- cubic KCaF3: PET-MAD-S 1.6 (machine-learned potential) volume 17.1 Å³ per atom
- cubic ReO3, at p = 20 GPa: rev-vdW-DF2 volume 12.6 Å³ per atom; vs experimental value: ReO3 (Pm-3m) at ambient pressure: volume 13.02 Å³/atom (diffraction)
- zincblende BeS [F-43m]: PET-OMAD-S+D3(BJ) (machine-learned potential) volume 13.8 Å³ per atom
- YNi2Si2 [I4/mmm]: PBEsol volume 14.6 Å³ per atom; vs experimental value: volume 14.97 Å³/atom (diffraction)
- TaP [P-6m2]: PBEsol volume 15.5 Å³ per atom
- zincblende ZnSe [F-43m], under biaxial strain of +1% in the (111) plane: PET-OMat-S (machine-learned potential) volume 24.0 Å³ per atom; vs experimental value: unstrained ZnSe (F-43m): volume 22.55 Å³/atom (diffraction)
- B2 AuZn [Pm-3m], -0.8% biaxial strain in the (001) plane: CHGNet 0.3.0 (machine-learned potential) volume 16.3 Å³ per atom; vs experimental value: unstrained AuZn (Pm-3m): volume 15.58 Å³/atom (diffraction)
- fcc ScH2: PBEsol volume 8.8 Å³ per atom; vs experimental value: volume 9.12 Å³/atom (diffraction)
- fcc Ca [Fm-3m], at p = 2 GPa: r2SCAN volume 39.2 Å³ per atom; vs experimental value: Ca (Fm-3m) at ambient pressure: volume 43.63 Å³/atom (299 K, diffraction)
- TiAgAl2 [P3m1]: r2SCAN volume 16.4 Å³ per atom
- cristobalite-type BAsO4, under biaxial strain of +1% in the (001) plane: PBEsol volume 11.7 Å³ per atom; vs experimental value: unstrained BAsO4 (I-4): volume 11.26 Å³/atom (diffraction)
- K2PdBr4 [P4/mmm], +2% uniaxial strain along [001]: SevenNet-l3i5 (machine-learned potential) volume 36.6 Å³ per atom; vs experimental value: unstrained K2PdBr4 (P4/mmm): volume 33.79 Å³/atom (diffraction)
- MoSi2-type Ti2Pd, under biaxial strain of -1.5% in the (001) plane: MACE-MPA-0 (machine-learned potential) volume 15.8 Å³ per atom; vs experimental value: unstrained Ti2Pd (I4/mmm): volume 16.00 Å³/atom (diffraction)
- zinc-blende AlP [F-43m]: PBE volume 20.9 Å³ per atom
- ordered In0.5Ga0.5N [P3m1], under biaxial strain of +1.2% in the (0001) plane: GFN1-xTB (tight binding) volume 15.2 Å³ per atom
- gamma-VH2: PBE volume 6.2 Å³ per atom; vs experimental value: volume 6.49 Å³/atom (diffraction)
- C [R-3m], at 4 GPa: GFN1-xTB (tight binding) volume 7.9 Å³ per atom; vs experimental value: C (Fd-3m) at ambient pressure: volume 5.67 Å³/atom (diffraction)
- cristobalite-type BPO4 [I-4], under biaxial strain of +3% in the (100) plane: PBEsol volume 11.3 Å³ per atom; vs experimental value: unstrained BPO4 (I-4): volume 10.38 Å³/atom (diffraction)
- rocksalt TiN [Fm-3m]: vdW-DF-C09 volume 9.4 Å³ per atom; vs experimental value: volume 9.49 Å³/atom (diffraction)
- NbP [P-6m2]: PBEsol volume 15.6 Å³ per atom
- TiMo [Pm-3m]: EAM (force field) volume 16.4 Å³ per atom
- CoCuAl3 [P3m1]: SevenNet-0 (machine-learned potential) volume 14.2 Å³ per atom
- InAlO3 [R3m], under biaxial strain of -1% in the (0001) plane: rev-vdW-DF2 volume 10.9 Å³ per atom
- Ir2B [Fm-3m]: r2SCAN volume 12.4 Å³ per atom
- quartz (SiO2) [P3_121], under biaxial strain of +1.2% in the (0001) plane: non-SCC DFTB (tight binding) volume 12.6 Å³ per atom; vs experimental value: unstrained SiO2 (P3121): volume 12.62 Å³/atom (diffraction)
- CaF2-type CoSi2, at p = 10 GPa: PBE volume 12.2 Å³ per atom; vs experimental value: CoSi2 (Fm-3m) at ambient pressure: volume 12.87 Å³/atom (diffraction)
- LiF [Fm-3m]: PET-OMAD-S (machine-learned potential) volume 8.0 Å³ per atom; vs experimental value: volume 8.17 Å³/atom (diffraction)
- Na2PtH4 [I4/mmm], under biaxial strain of +1% in the (001) plane: PBEsol volume 13.0 Å³ per atom; vs experimental value: unstrained Na2PtH4 (I4/mmm): volume 13.49 Å³/atom (diffraction)
- B2NAs [P-4m2]: PET-OMat-S (machine-learned potential) volume 9.7 Å³ per atom
- Pb3Se2Te [P-3m1]: LDA volume 29.0 Å³ per atom
- half-Heusler TiNiSi, +2.4% uniaxial strain parallel to [001]: LDA volume 13.8 Å³ per atom; vs experimental value: unstrained TiNiSi (Pnma): volume 13.19 Å³/atom (diffraction)
- 3R-AgInO2, under biaxial strain of -0.5% in the (0001) plane: CHGNet 0.3.0 (machine-learned potential) volume 15.4 Å³ per atom; vs experimental value: unstrained AgInO2 (R-3m): volume 14.63 Å³/atom (diffraction)